crystal  space group  system  functional  remark  result  experimental value
Co<sub>4</sub>GaAl<sub>2</sub>Sn  Pmmm  -  LDA+SOC  -  calculated energy band gap 0.00 eV  -
PF<sub>3</sub>  Ama2  external pressure of 2 GPa  r2SCAN+D3(BJ)  doubtful  unit-cell edge length a 7.446 Å; cell parameter along the b axis 7.844 Å; lattice parameter c 3.994 Å; volumetric strain -15.42 %  -
Sr<sub>4</sub>O<sub>3</sub>  P-43m  -  r2SCAN meta-GGA  -  mass density 3.562 g/cm³; mean nearest-neighbour (NN) spacing 2.432 Å; unit-cell edge length a 5.706 Å; average Sr-site bond length (3 nearest neighbors) 2.432 Å  -
SiGeN<sub>2</sub>O  P1  +0.75% (001) biaxial strain  HSE06 hybrid DFT  -  lowest q = 0 optical phonon frequency ν<sub>opt</sub> (minus sign if imaginary) 151.9 cm⁻¹  -
TaAgAl  Imma  -  HSEsol  -  density of electronic states g(E) within roughly 0.2 eV on either side of the Fermi level 0.388 states/eV per atom  -
CsRbZn2As2  P-3m1  -  HSE06 hybrid DFT  -  m<sub>e</sub>* 0.11 m_0  -
ScZnAu<sub>4</sub>  Cmmm  -  r2SCAN meta-GGA  -  density of electronic states g(E) within roughly 0.2 eV on either side of the Fermi level 0.446 states/eV per atom; Drude ħω_p (rms average over x, y and z) 5.782 eV; (ρλ)_avg over directions 11.20 10⁻¹⁶ Ω m²  -
LiGaC  F-43m  -  WC  -  lowest q = 0 optical phonon frequency ν<sub>opt</sub> (minus sign if imaginary) 446.4 cm⁻¹  -
CsGeSbI6  #149  in the unit cell of TlGeSbI6  TPSSh  -  calculated minimum direct energy gap 2.830 eV  -
SrPdBr<sub>6</sub>  R-3m  -  HSE06 hybrid DFT  -  calculated energy band gap 1.13 eV  -
Hf<sub>4</sub>AuGeN<sub>2</sub>  P-6m2  -  HSE06 hybrid DFT  doubtful: it includes the strain energy of another functional's geometry  enthalpy of formation -1.13 eV per atom  -
L12 MnNi<sub>3</sub>  Pm-3m  uniaxially strained by +1% along [001]  HISS  -  calculated energy band gap 0.00 eV  unstrained MnNi3 (ordered fcc, Pm-3m): band gap 0 eV (metallic, no gap)
2H-MoTe<sub>2</sub>  -  uniaxially strained by -0.5% along [1-100]  r2SCAN0  -  calculated minimum direct energy gap 2.200 eV  unstrained MoTe2 (P63/mmc): smallest direct gap 1.03 eV (room-temperature photoluminescence)
ScBSe<sub>3</sub>  R-3c  -  DFT (PBEsol)  -  calculated energy band gap 0.83 eV  -
BaTa2O6  C2/m  -  r2SCAN meta-GGA  -  m<sub>e</sub>* 1.11 m_0  -
Ge3Si2C  Imm2  -  DFT (PBEsol)  -  cell volume per atom 17.5 A^3/atom  -
AgTaWMo  Cmm2  -  r2SCAN meta-GGA  -  cell volume per atom 16.6 A^3/atom  -
Mg2AsSbO6  R-3  -  DFT (PBEsol)  without LO-TO splitting  highest optical phonon frequency at Γ 614 cm⁻¹  -
InGa4N4Sb  Cm  -  PET-OMAD-S (machine-learned potential)  -  enthalpy of formation -0.19 eV per atom  -
B-type Sc<sub>2</sub>O<sub>3</sub>  C2/m  uniaxially strained by -1.5% along [001]  r2SCAN meta-GGA  -  unit-cell edge length a 13.33 Å; cell parameter along the b axis 3.197 Å; lattice parameter c 7.876 Å; mass density 4.162 g/cm³; mean nearest-neighbour (NN) spacing 2.069 Å; shortest O–X distance (X in the first shell) 2.025 Å  unstrained Sc2O3 (monoclinic, C2/m): density 4.163 g/cm³
Zr6RhSn  Pm-3  -  r2SCAN meta-GGA  -  mass density 7.576 g/cm³; mean nearest-neighbour (NN) spacing 2.770 Å; unit-cell edge length a 5.524 Å; average Rh-site bond length (12 nearest neighbors) 3.066 Å  -
Ru<sub>3</sub>AuAl<sub>4</sub>  Pmmm  -  PET-MAD-S 1.6 (machine-learned potential)  without LO-TO splitting  highest optical phonon frequency at Γ 370 cm⁻¹  -
Mg2ZnCdSe4  Cm  -  r2SCAN meta-GGA  -  static relative permittivity 8.1  -
ZnTlAlSe<sub>3</sub>Te  P1  -  DFT (PBEsol)  -  polycrystalline transverse sound velocity 1.747 km/s; Debye temperature derived from elastic moduli 193.4 K  -